{"compound": "Ga2O3", "space_group": "P-4m2", "method": "GGA-PBEsol", "volume [Å³ per atom]": 11.3, "measured": "Ga2O3 (C2/m): volume 10.44 Å³/atom (273 K, diffraction)"}
{"compound": "Hg1 S1 Te1 Zn1", "space_group": "P3m1", "system": "+1.5% (0001) biaxial strain, out-of-plane dimension fixed", "method": "HSE", "calculated band gap [eV]": 0.56}
{"compound": "Ge1 Sn1", "space_group": "P63/mmc", "method": "AM05+SOC", "remark": "doubtful: it includes the strain energy of another functional's geometry", "formation energy [eV per atom]": 0.17}
{"compound": "Al2 Co1 Pt1", "space_group": "P4/mmm", "method": "optB86b-vdW", "remark": "doubtful: it includes the strain energy of another functional's geometry", "formation energy [eV per atom]": -0.77}
{"compound": "KLiAu2S2", "space_group": "Amm2", "system": "+0.8% biaxial strain in the (001) plane", "method": "GGA-PBE", "lowest optical phonon at the zone centre (negative if imaginary) [cm⁻¹]": -184.6}
{"compound": "Hg6 S1 Se5", "space_group": "P3m1", "method": "vdW-DF-cx", "formation energy [eV per atom]": -0.25}
{"compound": "O6 Pb1 Sr2 Ti1", "space_group": "P4mm", "system": "shear strain of +1.5% between the [110] and [001] directions", "method": "PET-OMat-S (machine-learned potential)", "energy relative to the unstrained cell [meV/atom]": 0.241, "shear stress [GPa]": 0.361}
{"compound": "zinc(II) oxide (ZnO)", "system": "2D form", "method": "HSE06@PBE", "ionization potential [eV]": 5.54}
{"compound": "half-Heusler yttrium platinum antimonide", "system": "(001)-plane biaxial strain: +2%", "method": "PET-OMat-S (machine-learned potential)", "energy relative to the unstrained cell [meV/atom]": 9.968, "mean in-plane stress, positive in tension [GPa]": 3.230}
{"compound": "h-BN", "space_group": "P63/mmc", "system": "at 1.5 GPa", "method": "PBE0", "calculated band gap [eV]": 5.35, "measured": "BN (hexagonal, P63/mmc) at ambient pressure: band gap 6.5 eV (approximate)"}
{"compound": "AlSb", "space_group": "F-43m", "method": "PET-OMAD-S (machine-learned potential)", "Vickers hardness (empirical estimate) [GPa]": 4.441, "longitudinal speed of sound in a polycrystal [km/s]": 4.525, "transverse speed of sound in a polycrystal [km/s]": 2.635, "elastic Debye temperature [K]": 282.7, "measured": "microindentation hardness 400 kgf/mm² (zinc blende, 20 g load, PMT-3 microhardness tester), longitudinal speed of sound 4.85 km/s (298 K), transverse speed of sound 2.84 km/s, Debye temperature 292 K"}
{"compound": "molybdenum(IV) sulfide (MoS2)", "system": "2D form, uniaxial strain εxx = +3%, x ∥ shortest lattice vector", "method": "GGA-PBEsol", "mean electron effective mass [electron masses]": 0.42}
{"compound": "1T-tin(IV) selenide", "space_group": "P-3m1", "method": "PBE+D3(BJ)", "hole mass (harmonic mean over directions) [m_e]": 0.549}
{"compound": "Ga2Al3", "space_group": "C2/m", "method": "r²SCAN", "density of states within about 0.2 eV of the Fermi level [states/eV per atom]": 0.376}
{"compound": "Ge3 Si2 Sn1", "space_group": "C222", "system": "(001)-plane biaxial strain: -2%", "method": "PET-OMat-S (machine-learned potential)", "energy relative to the unstrained cell [meV/atom]": 7.027, "mean in-plane stress, positive in tension [GPa]": -2.346}
{"compound": "Mo2 N4 W1 Zr1", "space_group": "P-3m1", "method": "GGA-PBE", "lattice constant a [Å]": 2.906, "lattice constant c [Å]": 11.60, "density [g/cm³]": 10.23, "mean distance to the nearest neighbour [Å]": 2.186, "shortest distance from Mo to its first shell of neighbours [Å]": 2.160, "longest distance from Mo to its first shell of neighbours [Å]": 2.226}
{"compound": "GdNiBi", "space_group": "F-43m", "method": "GGA-PBEsol", "Poisson's ratio (Hill average)": 0.253, "longitudinal speed of sound in a polycrystal [km/s]": 3.850, "transverse speed of sound in a polycrystal [km/s]": 2.213, "elastic Debye temperature [K]": 260.7}
{"compound": "C7 Ge1", "space_group": "P-43m", "system": "(001)-plane biaxial strain: -0.5%", "method": "GGA-PBEsol", "hole mass (harmonic mean over directions) [m_e]": 0.336, "energy relative to the unstrained cell [meV/atom]": 0.843, "mean in-plane stress, positive in tension [GPa]": -4.011}
{"compound": "As1 Fe1 Re1", "space_group": "P-62m", "system": "at 2.5 GPa", "method": "GGA-PBEsol", "net magnetic moment [μB per atom]": 0.09}
{"compound": "Fe1 Mn2 Ni1", "space_group": "P4/mmm", "method": "GGA-PBE", "remark": "not the ground state", "net magnetic moment [μB per atom]": 0.45}
{"compound": "TiSi", "space_group": "Cmmm", "system": "+3% biaxial strain in the (001) plane", "method": "PW91", "density of states within about 0.2 eV of the Fermi level [states/eV per atom]": 0.645}
{"compound": "Au1 Zn3", "space_group": "Pm-3m", "method": "GGA-PBEsol", "bulk modulus [GPa]": 118}
{"compound": "Au3 Cu1 Sn4", "space_group": "P2/m", "system": "(010)-plane biaxial strain: -2.4%", "method": "GGA-PBE", "density of states within about 0.2 eV of the Fermi level [states/eV per atom]": 0.341, "energy relative to the unstrained cell [meV/atom]": 8.545, "mean in-plane stress, positive in tension [GPa]": -2.617}
{"compound": "La3 O6 Sc1", "space_group": "Cm", "method": "r²SCAN+rVV10", "mean electron effective mass [electron masses]": 3.14}